1. TiNbMo₂ (Fm-3m, No. 225): DFT (PBEsol) density 8.758 g/cm³, mean distance to the nearest neighbour 2.736 Å, lattice constant a 6.319 Å, mean distance from the Mo site to its 8 nearest neighbours 2.736 Å
2. ordered K₀.₅Li₀.₅S (P3m1, No. 156): DFT (PBEsol) calculated band gap 1.37 eV
3. Cs₂SnGeI₆ (P4/mmm, No. 123): PBEsol0 calculated smallest direct gap 1.015 eV [experiment: Cs2SnGeI6 (alloy, R3m): band gap = 1.5 eV (film, optical absorption)]
4. InGaAlP₃ (P3m1, No. 156): rSCAN hole mass (harmonic mean over directions) 0.271 m_e
5. InAl₂As₃ (I-4m2, No. 119): RPBE calculated band gap 0.80 eV
6. GeSi3 (R3m), +1.5% biaxial strain in the (0001) plane: DFT (PBE) volume 21.8 Å³ per atom
7. tetragonal perovskite barium titanium oxide: LAK volume 13.5 Å³ per atom [experiment: volume = 12.86 Å³/atom (diffraction)]
8. Au2Ni2Pd2InGe (P3m1), at 6 GPa: DFT (PBEsol) lattice constant a 2.856 Å, lattice constant c 33.32 Å, density 12.86 g/cm³, mean distance to the nearest neighbour 2.559 Å, shortest distance from Pd to its first shell of neighbours 2.561 Å, longest distance from Pd to its first shell of neighbours 2.856 Å
9. TmCoB₄ (Pbam, No. 55): DFT (PBE) lattice constant a 5.856 Å, lattice constant b 11.34 Å, lattice constant c 3.341 Å
10. BaPbO₂ (R-3m, No. 166): DFT (PBEsol) formation energy -1.49 eV per atom
11. W₂MoSi₆ (C222, No. 21), +0.8% biaxial strain in the (100) plane: DFT (PBEsol) energy relative to the unstrained cell 2.704 meV/atom, mean in-plane stress, positive in tension 4.103 GPa
12. zinc-blende gallium(III) antimonide (F-43m, No. 216): DFT (PBE) (remark: without LO-TO splitting) highest zone-center phonon frequency 218 cm⁻¹ [experiment: highest zone-centre phonon = 226 cm⁻¹ (by Raman scattering, on a bulk sample)]
13. ordered Ge₀.₅Si₀.₅O₂ (P2₁2₁2, No. 18): B3LYP calculated band gap 5.05 eV
14. MoV₃Se₈ (C2/m, No. 12), -0.8% biaxial strain in the (001) plane: DFT (PBEsol) density of states within about 0.4 eV of the Fermi level 0.611 states/eV per atom, spin polarisation near the Fermi level 2.05 %, largest spin moment on one atom 1.092 μB, energy relative to the unstrained cell 1.490 meV/atom, mean in-plane stress, positive in tension -1.466 GPa
15. Cu₂NiSn (Amm2, No. 38): DFT (PBE) density of states within about 0.2 eV of the Fermi level 0.443 states/eV per atom
16. KBr (potassium bromide) (Pm-3m, No. 221): optB86b-vdW calculated smallest direct gap 4.361 eV [experiment: KBr (Fm-3m): band gap = 7.4 eV]
17. ZrTiO4 (Cmmm), +1.5% uniaxial strain along [001]: DFT (PBEsol) calculated smallest direct gap 2.183 eV [experiment: unstrained ZrTiO4 (alloy, Pbcn): band gap = 3.65 eV (diffuse reflectance at room temperature)]
18. TaNbO₅ (I4mm, No. 107): DFT (PBEsol) volume 18.8 Å³ per atom
19. ReTe2 (R3m): rev-vdW-DF2 lattice constant a 3.699 Å, lattice constant c 19.75 Å, density 9.397 g/cm³, mean distance to the nearest neighbour 2.702 Å, shortest distance from Re to its first shell of neighbours 2.702 Å, longest distance from Re to its first shell of neighbours 2.703 Å [experiment: ReTe2 (orthorhombic, Pbca): density = 9.712 g/cm³ (X-ray density)]
20. Ag2NiSn (Fm-3m): DFT (PBE) density 9.409 g/cm³, mean distance to the nearest neighbour 2.824 Å, lattice constant a 6.523 Å, mean distance from the Ag site to its 8 nearest neighbours 2.824 Å
21. ReW₃Se₄Te₄ (P3m1, No. 156): rVV10 calculated band gap 0.00 eV
22. ordered HgSe₀.₅Te₀.₅ (R3m, No. 160): r2SCAN meta-GGA bulk modulus 44 GPa
23. pre-perovskite PbTiO3 (I4/m), +2% uniaxial strain along [001]: DFT (PBE) hole mass (harmonic mean over directions) 1.190 m_e, energy relative to the unstrained cell 2.566 meV/atom, uniaxial stress, positive in tension 2.710 GPa
24. Cd2SeTe (P2): DFT (PBEsol) formation energy -0.38 eV per atom